## SiO2 (space group Ama2), at 4 GPa
MACE-MPA-0 (machine-learned potential) results
average volume per atom: 13.9 Å3/atom
experiment: SiO2 (P3221) at ambient pressure: volume 12.57 Å³/atom (diffraction)

## Co<sub>6</sub>Cu<sub>2</sub>FeNi (space group Amm2), on the lattice of Co6Pd2FeNi
DFT-r2SCAN results
N(E) within ~0.2 eV of E<sub>F</sub>: 0.766 states/eV per atom
spin polarization around the Fermi energy: -61.01 %
maximum spin magnetic moment on a single atom: 3.074 Bohr magnetons

## Cr<sub>3</sub>NbHf<sub>2</sub>N<sub>6</sub> (space group P3m1), at 7.5 GPa
PBEsol+DMFT results
largest screened d-shell local moment in the paramagnetic phase: 2.367 Bohr magnetons
maximum instantaneous local moment of a d shell: 2.725 Bohr magnetons

## Fe<sub>2</sub>Co<sub>3</sub>Ga (space group P-3m1), +1% biaxial strain in the (0001) plane
DFT-PBEsol results
N(E) within ~0.4 eV of E<sub>F</sub>: 0.633 states/eV per atom
spin polarization around the Fermi energy: -39.46 %
maximum spin magnetic moment on a single atom: 2.770 Bohr magnetons
average in-plane stress (tensile positive): 4.411 GPa